Simulation summary

ordered Hg0.5Zn0.5S (P3m1) (4 GPa) was studied in LDA, where its lattice parameter a equals 3.828 Å, its unit-cell parameter c equals 32.35 Å, its density ρ equals 6.674 g/cm3, its average nearest-neighbor distance equals 2.331 Å, its d_min(Zn–first shell) equals 2.249 Å and its longest Zn–neighbour distance in the first coordination sphere equals 2.314 Å.
LiAg2Ge (Fm-3m) (in the LiAg2In lattice) was studied in MACE-MPA-0 (machine-learned potential) (remark: without LO-TO splitting), where its ω_max(Γ) equals 264 cm-1.
Within PBE+D3(BJ), monoclinic InSe (C2/m) (+0.75% biaxial strain in the (010) plane) is found to have a calculated VBM–CBM gap of 0.50 eV. Measurements on unstrained InSe (rhombohedral, R3m) find a band gap of 1.32 eV (indirect).
Co2PtNiSi4 (Pm) (-3% equibiaxial strain in (001)) was studied in MACE-MPA-0 (machine-learned potential), where its elastic strain energy equals 21.31 meV per atom and its mean in-plane normal stress in the tension-positive convention equals -9.300 GPa.
Within PBE+D3(BJ), Cd3Ga2SnO8 (Cm) (-1% equibiaxial strain in (100)) (remark: doubtful) is found to have a reciprocal of the direction-averaged inverse hole effective mass of 2.988 m_e.
BaFe2S3 (Cmcm) (shear strain of +4.5% between the [100] and [001] directions) was studied in PW91, where its calculated VBM–CBM gap equals 0.00 eV. When unstrained BaFe2S3 (Cmcm) is measured, the band gap is 0.16 eV (Arrhenius fit of resistivity).
MgHfO3 (P4mm) (on the lattice of MgTiO3) was studied in GW (G₀W₀@PBE), where its calculated smallest direct gap equals 3.888 eV.
Within PBE, ZnTiI6 (R-3) is found to have a calculated VBM–CBM gap of 0.42 eV.
A 2D sheet of BSb was studied in PBE, where its ionization potential equals 4.51 eV.
Within SevenNet-0 (machine-learned potential), ZrTaNb2N4 (P4/mmm) is found to have a compression modulus of 272 GPa.
Within Vashishta (force field), coesite (SiO2) (C2/c) (-4.5% equibiaxial strain in (001)) is found to have a volume of 11.0 A^3/atom. Measurements on unstrained SiO2 (C2/c) find a volume of 11.45 Å³/atom (diffraction).
Within HSE06, AlSb is found to have a calculated smallest direct gap of 2.295 eV. In experiments on it, the smallest direct gap is 2.3 eV (zincblende, 295 K, critical point E0, electroreflectance).
Within PET-MAD-S 1.6 (machine-learned potential), NaCl-type HfC (shear strain of +3.38% between the [001] and [110] directions) is found to have an elastic strain energy of 6.968 meV per atom and a shear stress τ of 5.335 GPa.
Within Stillinger-Weber (force field), a 2D sheet of ordered W0.5Mo0.5S2 (uniaxial ΔL/L0 = +6% along the in-plane direction orthogonal to a shortest lattice vector) is found to have an elastic strain energy of 31.99 meV per atom and a σ2D (uniaxial, tensile positive) of 5.846 N/m.
Within r2SCAN, YLuO3 (P3m1) (in the LaLuO3 lattice) is found to have a calculated VBM–CBM gap of 4.24 eV.
Within r2SCAN, ZrV2TaSi8 (C222) is found to have a volume of 14.1 A^3/atom.
WSiC2 (P63mc) (-3% biaxial strain in the (11-20) plane) was studied in PBEsol, where its volume equals 11.1 A^3/atom.
Within PBE, Sc3TaO7 (Cmmm) is found to have a volume of 12.1 A^3/atom.
zinc-blende ZnS (-2% [111] uniaxial strain) was studied in PET-MAD-S 1.6 (machine-learned potential), where its elastic strain energy equals 2.933 meV per atom and its uniaxial stress (+ tensile, − compressive) equals -2.372 GPa.
Within r2SCAN, ordered AlAs0.25P0.75 (P-43m) is found to have a reciprocal of the direction-averaged inverse hole effective mass of 0.336 m_e, an arithmetic mean of the Voigt and Reuss shear moduli of 50.33 GPa, a modulus of elasticity (Hill average) of 126.7 GPa, a single-crystal elastic constant C11 of 132.9 GPa and a single-crystal elastic constant C12 of 64.53 GPa.
Within PET-OMAD-S (machine-learned potential), SrB6 (Pm-3m) (in the LaB6 lattice) (remark: without LO-TO splitting) is found to have an ω_max(Γ) of 1196 cm-1.
Within PBE, Ni8SiGe3 (P-6m2) (at 8 GPa) is found to have a volume of 11.3 A^3/atom.
Sr2BiNbO6 (Pmm2) (on the lattice of Ba2BiNbO6) was studied in PBEsol (remark: doubtful), where its CBM effective mass equals 2.05 m_e.
Within GLLB-SC, 2H-WTe2 (+1.5% equibiaxial strain in (0001)) is found to have a CBM effective mass of 0.43 m_e.